First-principles data

LiCaScF6 (space group #143) by DFT-PBEsol (remark: without LO-TO splitting) => highest zone-center phonon frequency 456 cm-1
Mg5ZnO6 (space group #164), at a pressure of 5 GPa by DFT-PBEsol (remark: without LO-TO splitting) => highest zone-center phonon frequency 698 cm-1
WC-type ZrTe, uniaxial [11-20] strain of +1.5%, laterally clamped by WC (remark: without LO-TO splitting) => highest zone-center phonon frequency 202 cm-1
ZnCdO2 (space group #123), uniaxial [001] strain of +3.6%, laterally clamped by vdW-DF2 (remark: without LO-TO splitting) => highest zone-center phonon frequency 367 cm-1
Hf2RhAu3 (space group P4mm) by SevenNet-0 (machine-learned potential) (remark: without LO-TO splitting) => highest zone-center phonon frequency 160 cm-1
Na4BrCl3 (space group #38) by DFT-PBEsol (remark: without LO-TO splitting) => highest zone-center phonon frequency 209 cm-1
Mg2Cd2HgSeTe4 (space group #8), -1% isotropic strain within the (010) plane by DFT-PBEsol (remark: without LO-TO splitting) => highest zone-center phonon frequency 283 cm-1
HfAs2O6F2 (space group #164) by HSE06+D3 (remark: without LO-TO splitting) => highest zone-center phonon frequency 1061 cm-1
BaRh2O6 (space group #162) by DFT-r2SCAN (remark: without LO-TO splitting) => highest zone-center phonon frequency 672 cm-1
CaAgSeBr (space group #166), using the CaAgSeI cell parameters by HSE06+D3 (remark: without LO-TO splitting) => highest zone-center phonon frequency 234 cm-1
ZrAs2O6F2 (space group #164) by rVV10 (remark: without LO-TO splitting) => highest zone-center phonon frequency 951 cm-1
NaPt2Se3 (space group #166) by DFT-r2SCAN (remark: without LO-TO splitting) => highest zone-center phonon frequency 225 cm-1
Sc2GeTe (space group #194) by DFT-HSE06 (remark: without LO-TO splitting) => highest zone-center phonon frequency 276 cm-1
GaAl3N4 (space group #160), at a pressure of 8 GPa by DFT-PBEsol (remark: without LO-TO splitting) => highest zone-center phonon frequency 851 cm-1
1T-HfSe2 (space group #164), at a pressure of 1.5 GPa by rev-vdW-DF2 (remark: without LO-TO splitting) => highest zone-center phonon frequency 218 cm-1
NaAgC2 (space group P4/mmm) by PBE0 (remark: without LO-TO splitting) => highest zone-center phonon frequency 2059 cm-1; vs experiment: highest zone-centre phonon = 1965 cm⁻¹ (powder, Raman)
Ir3S8 (space group #148) by DFT-PBEsol (remark: without LO-TO splitting) => highest zone-center phonon frequency 425 cm-1
Zn4TeSe3 (space group #221) by PET-OMat-S (machine-learned potential) (remark: without LO-TO splitting) => highest zone-center phonon frequency 151 cm-1
rock-salt SrO (space group Fm-3m), -0.8% uniaxial strain along [111] by DFT-PBEsol (remark: without LO-TO splitting) => highest zone-center phonon frequency 209 cm-1; vs experiment: unstrained SrO (Fm-3m): highest zone-centre phonon = 224.2 cm⁻¹ (TO mode)
KCd4Sb3 (space group #123) by DFT-HSE06 (remark: without LO-TO splitting) => highest zone-center phonon frequency 151 cm-1
Ag8Al (space group #139) by HISS (remark: without LO-TO splitting) => highest zone-center phonon frequency 186 cm-1
SnAs (space group #194) by DFT-PBEsol (remark: without LO-TO splitting) => highest zone-center phonon frequency 181 cm-1
WCl6 (space group #148) by rev-vdW-DF2 (remark: without LO-TO splitting) => highest zone-center phonon frequency 397 cm-1; vs experiment: highest zone-centre phonon = 409 cm⁻¹ (powder, 295 K, FT-Raman)
Hg2STe (space group #160) by DFT-PBEsol (remark: without LO-TO splitting) => highest zone-center phonon frequency 261 cm-1
Hf2GaC (space group #166), -0.75% strain applied along the [11-20] axis by SevenNet-l3i5 (machine-learned potential) (remark: without LO-TO splitting) => highest zone-center phonon frequency 501 cm-1
In4N3As (space group #156) by DFT-r2SCAN (remark: without LO-TO splitting) => highest zone-center phonon frequency 540 cm-1
Ru4NiPd3P4 (space group P-43m) by DFT-r2SCAN (remark: without LO-TO splitting) => highest zone-center phonon frequency 418 cm-1
FeCu4S4 (space group #121), +3% strain applied along the [001] axis by MACE-MPA-0 (machine-learned potential) (remark: without LO-TO splitting) => highest zone-center phonon frequency 329 cm-1
ZnRuAs (space group #189) by DFT-PBEsol (remark: without LO-TO splitting) => highest zone-center phonon frequency 284 cm-1
HfNi6Ge (space group P-6m2) by DFT-PBEsol (remark: without LO-TO splitting) => highest zone-center phonon frequency 275 cm-1
Ca2GeSiN4 (space group I-4) by DFT-PBEsol (remark: without LO-TO splitting) => highest zone-center phonon frequency 830 cm-1
SrCaPt2Mg (space group Imm2), on the lattice of SrCaPt2Ga by DFT-r2SCAN (remark: without LO-TO splitting) => highest zone-center phonon frequency 334 cm-1